DFT results

## orthorhombic InVO4 (indium vanadate) (space group No. 63)
GAM results
mean atomic volume: 14.3 Å^3/atom
expt.: volume 13.53 Å³/atom (diffraction)

## Mn5Al (space group Cmmm)
r2SCAN results
remark: doubtful
net magnetization: 0.39 μB per atom

## Fr2Te3 (space group Cmc21), (110) surface, 20.8 Å film
HSE06 results
theoretical band gap: 1.45 eV

## trigonal AgAuCuMg3Y3 (space group No. 143), Ag(Mg)[0] defect, 27-site supercell, all Δμ = 0 relative to the elemental phases
LDA results
remark: doubtful: it includes the strain energy of another functional's geometry
formation enthalpy: 0.09 eV

## orthorhombic Al2Ga2La3 (space group No. 71)
HSE06 results
E_f: -0.62 eV/atom

## orthorhombic AuCsTe (space group No. 51)
r2SCAN+D4+SOC results
remark: doubtful: it includes the strain energy of another functional's geometry
E_f: -0.77 eV/atom

## orthorhombic PdRb2SSe (space group No. 44), (100) surface, film thickness 3.7 Å
mBEEF results
theoretical smallest valence-to-conduction band gap at the same k-point: 0.888 eV

## triclinic Ga9SrZn3 (space group No. 2), Sr(i)[0] defect, 26-site supercell, all Δμ = 0 relative to the elemental phases
HSE06 results
remark: doubtful: it includes the strain energy of another functional's geometry
formation enthalpy: 0.68 eV

## MgGa2Te4 (space group I-42m)
HSE06 results
mean atomic volume: 32.4 Å^3/atom

## rock-salt vanadium nitride (space group No. 225)
LDA results
DOS near E_F (about ±0.4 eV): 0.805 states/eV per atom

## rhombohedral As3Ga5PSb (space group No. 160), (11-20) surface, film thickness 8.1 Å
r2SCAN results
theoretical smallest valence-to-conduction band gap at the same k-point: 1.562 eV

## cubic Ge6Hf4Ru7 (space group No. 229), Y(Hf) defect, substituted fraction x = 1/8
rev-vdW-DF2 results
remark: doubtful: it includes the strain energy of another functional's geometry
energy of substitution: 0.00 eV

## tetragonal AgCdCsTe2 (space group No. 119), (100) surface, film thickness 4.6 Å
PBEsol results
IP: 4.36 eV

## Co4Ni, (110) surface slab, ~8 Å thick ({210} of the parent cubic lattice)
PBEsol+DMFT results
highest long-lived on-site d-electron moment in the paramagnetic (PM) phase: 1.599 μ_B
max. d-shell μ_inst: 1.868 μ_B
quasiparticle mass enhancement factor m*/m_b: 3.752

## cubic indium nitride, Pd(In) defect, substituted fraction x = 1/16
r2SCAN results
total magnetization of the cell: 2.926 μ_B
maximum local spin moment: 1.185 μ_B

## monoclinic LiO8Sb3 (space group No. 14), O(i)[0] defect, 48-site supercell, all Δμ = 0 relative to the elemental phases
MACE-MPA-0 (machine-learned potential) results
formation enthalpy: 2.15 eV